DFT results

Measurements on UO3 (P21) find a band gap of 2.17 eV (experimental value quoted from Idriss).
Task: estimate the r²SCAN result for uranyl oxide [Pm-3m].
Answer: calculated direct gap E_g,dir 2.019 eV

Task: estimate the DD-RSH-CAM result for In6WO12 [R-3].
Answer: calculated direct gap E_g,dir 4.529 eV